Computed values

Formula & Space group & System & Functional & Result & experiment \\
\hline
tetragonal ZnCo$_{4}$O$_{5}$ & I$\bar{4}$ & - & r2SCAN+U & energy above competing phases 9 meV/atom & - \\
rhombohedral NaAgPdBr$_{6}$ & R3 & - & r2SCAN+rVV10 & energy of formation -0.67 eV per atom & - \\
trigonal EuGeSbO$_{6}$ & P312 & - & r²SCAN & energy of formation -2.16 eV per atom & - \\
tetragonal MgAl$_{2}$S$_{4}$ & I$\bar{4}$ & - & r2SCAN+rVV10 & volume 21.8 Å³ per atom & MgAl2S4 (Pnma): volume = 19.10 Å³/atom (diffraction) \\
rhombohedral Bi$_{2}$Mn$_{2}$S$_{5}$ & R$\bar{3}$m & - & HSE06 & largest atomic moment 4.23 μB; magnetisation 0.00 T & - \\
orthorhombic LuFe$_{2}$SiC & Cmcm & double counting: fixed, kelvin: 600 & PBEsol+DMFT at 600 K with a fixed double counting & magnetic ions' share of the states at the poorer edge of the gap by DMFT, taken as 0 if there is no gap or a wide band sets it 0.0 % & - \\
LiBO2 & Iba2 & no spin & r2SCAN+rVV10 & bulk modulus 67 GPa & - \\
monoclinic Os$_{3}$C$_{4}$O$_{4}$I$_{8}$ & C2/m & - & r2SCAN+D3 & density 5.39 g/cm³; states at Fermi level 0.19 per eV per atom & - \\